First-principles data

HfTi2IrSi4 in #6; LAK (remark: doubtful: it includes the strain energy of another functional's geometry); energy of formation -0.57 eV/atom
Sr2ZrSnO6 in P4/m, -1% biaxial strain in the (110) plane; HSE06@PBE; calculated smallest direct gap 5.817 eV
Ca3Hf3Cd2C2 in #115, +3% biaxial (001) strain at constant perpendicular cell length; DFT (PBEsol); energy relative to the unstrained cell 21.38 meV/atom; mean in-plane stress, positive in tension 5.244 GPa
antifluorite Li2O, ε_biax = +3.6% in the (110) plane; DFT (PBEsol); lowest optical phonon at the zone centre (negative if imaginary) 360.5 cm⁻¹
BaSrNbTiO6 in P4mm, -2.4% biaxial strain in the (001) plane; revPBE; calculated band gap 0.00 eV
Ta5W2C7 in #166; DFT (PBE); volume 11.0 Å³/atom
WMoTe4 in #11, ε_biax = -0.8% in the (001) plane; DFT (PBEsol); density of states within about 0.4 eV of the Fermi level 0.331 states/eV per atom
Zr3HfO8 in #115, +2% biaxial (001) strain at constant perpendicular cell length; DFT (PBE); calculated smallest direct gap 3.896 eV
HfNb4VN6 in #156; MACE-MPA-0 (machine-learned potential); energy of formation -1.09 eV/atom
Zr6AlSb in #12; DFT (PBEsol); volume 21.1 Å³/atom
Sc2InHf2N5 in R-3m, at 6 GPa; CHGNet 0.3.0 (machine-learned potential); volume 12.4 Å³/atom
SnC in P63mc, at 16 GPa; HSE06@PBE; calculated smallest direct gap 2.328 eV
fcc Co; PET-OMat-S (machine-learned potential); bulk modulus 169 GPa; vs experimental value: bulk modulus = 182 GPa (300 K)
HfCrN2 in P4/mmm; DFT (PBEsol); calculated band gap 0.00 eV
ZnGaAlSe4 in #82, under 2 GPa pressure; DFT (PBEsol); lowest optical phonon at the zone centre (negative if imaginary) 78.76 cm⁻¹; mean electronic relative permittivity 7.469; long-wavelength refractive index (mean over directions) 2.733; birefringence (extraordinary less ordinary index) 0.012
Pt2GeSi in #51, +3% biaxial (001) strain at constant perpendicular cell length; DFT (PBE); mean distance to the nearest neighbour 2.505 Å; shortest distance from Ge to its first shell of neighbours 2.503 Å; longest distance from Ge to its first shell of neighbours 2.673 Å